First-principles data

crystal  space group  case  experiment  functional  result
Sb16Te3  R-3m  -  -  r2SCAN+rVV10  shear modulus 25 GPa; Young's modulus 63 GPa
Er3Co2Ge4  C2/m  -  -  r2SCAN  mean ε2 of the transitions between bands from 800 to 2500 nm 32.9; mean absorption of a small sphere in water from 700 to 1350 nm 6.1 μm² per μm³; mean absorption of a small sphere in water from 400 to 700 nm 14.4 μm² per μm³
Y2SnSe  Cmcm  -  -  the bands' velocities (r2SCAN, with PBEsol's spin-orbit correction)  plasma energy in r2SCAN 2.82 eV
La2PtGa  Amm2  -  -  r2SCAN  volume 26.5 Å³ per atom
LaCoGe3  I4mm  -  -  r2SCAN+rVV10  bulk modulus 107 GPa
La4B2N5  C2/m  -  -  phonons alone in r2SCAN, at 300 K  mean free path of electrons at 300 K in r2SCAN, with any correction for spin-orbit coupling 10.0 nm; phonon-limited resistivity at 300 K 57.64 μΩ cm
CdZn2S3  Cmc21  -  -  DD-r2SCANH with spin-orbit coupling  computed band gap 3.45 eV
Nb6FeAl  Pm-3  -  -  r2SCAN  bulk modulus 170 GPa
Ga2SnTe  I-42d  -  -  r2SCAN  density 5.33 g/cm³; energy above competing phases 36 meV/atom; cohesive energy 2.98 eV/atom
Li6MgIn2  Pnnm  -  -  G0W0 from r2SCAN  lifetime of electrons at 2 eV by G0W0 8.0 fs; inelastic mean free path of electrons at 2 eV by G0W0 4.4 nm; inelastic mean free path of electrons at 5 eV by G0W0 1.1 nm; lifetime of holes at 2 eV by G0W0 2.5 fs; inelastic mean free path of holes at 2 eV by G0W0 1.2 nm
Hf4CoN2  Cmcm  -  -  r2SCAN  bulk modulus 202 GPa
wolframite-type InVO4  P2/c  -  -  r2SCAN, of the electrons alone, at long wavelengths  birefringence 0.194; refractive index 2.478
SrCaMgP2  Cmc21  (011) facet  -  r2SCAN+rVV10  surface energy 1.00 J/m²
ZnInAlTe4  I-4  -  -  r2SCAN  density 5.17 g/cm³; energy above competing phases -2 meV/atom; cohesive energy 2.90 eV/atom
Sm2Si2O7  P21/c  -  Sm2Si2O7 (P41): volume = 12.43 Å³/atom (diffraction)  r2SCAN  volume 12.0 Å³ per atom
CoGeSi  F-43m  -  -  r2SCAN  density 6.56 g/cm³; energy above competing phases 163 meV/atom; cohesive energy 4.58 eV/atom; states at Fermi level 0.37 per eV per atom
MgPt3Ga3  R3m  (11-20) surface  -  r2SCAN  work function 4.51 eV
Gd2InSbO7  Imma  -  -  r2SCAN  formation energy -2.72 eV per atom
Ag2GeTeS2  Cmc21  -  -  HSE06+D3  computed band gap 1.54 eV
Sr4Cu2O7  P21/c  (100) facet  -  r2SCAN  ionization potential 3.52 eV
NbI2Cl2  Immm  -  -  Boltzmann equation in r2SCAN+rVV10  share of the lattice thermal conductivity that is tunnelling between modes at 300 K by the Boltzmann equation in r2SCAN 3.64 %; ratio of the best direction's lattice thermal conductivity to the worst's at 300 K by the Boltzmann equation in r2SCAN 4.95; lattice thermal conductivity in its worst direction at 300 K by the Boltzmann equation in r2SCAN 0.84 W/(m K); mean width of the phonons, as a share of their frequency, at 300 K by the Boltzmann equation in r2SCAN 1.91 %; mean lattice thermal conductivity at 300 K by the Boltzmann equation in r2SCAN 1.98 W/(m K)
Mg3In2Se6  P-3m1  -  -  r2SCAN  net magnetic moment 0.00 μB per atom
LiGaPo2  I-42d  (102) facet  -  r2SCAN+rVV10  surface energy 0.38 J/m²
Zr5Sn2C3  R-3m  -  -  r2SCAN  density 7.09 g/cm³; energy above competing phases -2 meV/atom; cohesive energy 6.71 eV/atom; states at Fermi level 0.27 per eV per atom
Sr8Bi4OF2  I4/mmm  -  -  r2SCAN with the gap of HSE06, with independent particles  film's extinction coefficient k at 248 nm 1.98; film's refractive index n at 248 nm 1.78
MoPd2  Immm  (001) surface  -  r2SCAN+rVV10  surface energy 2.65 J/m²
AgIn2PS2  I-4m2  -  -  r2SCAN+rVV10  formation energy -0.47 eV per atom
ScAsTe  P4/nmm  -  -  r2SCAN  formation energy -1.08 eV per atom
NbTe5  Cmcm  (021) surface  -  r2SCAN+rVV10  surface energy 0.26 J/m²
CuCd2AlSe2S2  Cm  -  -  r2SCAN+rVV10  density 4.60 g/cm³; energy above competing phases 120 meV/atom; cohesive energy 3.49 eV/atom
MnRhGe4  I4/mcm  -  -  r2SCAN  shear modulus 38 GPa; Young's modulus 102 GPa
InGeSe3  R-3  -  -  r2SCAN  shear modulus 14 GPa; Young's modulus 35 GPa